| Formula | Space group | System | Functional | Remark | Result | experiment |
|---|---|---|---|---|---|---|
| GaAl2N3 | P3m1 | P3m1 order with 17% unlike pairs | DFT-LDA | doubtful: it includes the strain energy of another functional's geometry | E − E(P63mc ordering) -0.875 meV atom⁻¹ | - |
| AlGaInP3 | Cm | +1.5% biaxial strain in the (100) plane | PET-OMat-S (machine-learned potential) | - | cell volume per atom 23.0 Å^3/atom | - |
| ordered W0.5Mo0.5Te2 | P-6m2 | - | rev-vdW-DF2 | - | cell volume per atom 25.4 Å^3/atom | - |
| VTaS5 | I4mm | - | PET-OMAD-S (machine-learned potential) | without LO-TO splitting | highest Γ-point phonon frequency 512 cm^-1 | - |
| Nb5N6 | P6_3/mcm | +2% biaxial strain in the (11-20) plane, other dimensions held | DFT (r2SCAN) | - | near-Fermi-level density of states (DOS, window half-width ≈ 0.4 eV) 0.293 states/eV per atom; average in-plane stress (tensile positive) 12.59 GPa | - |
| Cr2YLaO6 | R3 | - | DFT (PBE) | - | cell volume per atom 11.6 Å^3/atom | - |
| TiPbCSn | P3m1 | at 4 GPa | DFT-LDA | - | near-Fermi-level density of states (DOS, window half-width ≈ 0.2 eV) 0.720 states/eV per atom; degree of spin polarisation around E_F 10.57 %; max. atomic spin moment m_s 0.610 Bohr magnetons | - |
| MgS | P6_3mc | - | PET-OMat-S (machine-learned potential) | - | cell volume per atom 23.1 Å^3/atom | MgS (Fm-3m): volume 17.61 Å³/atom (diffraction) |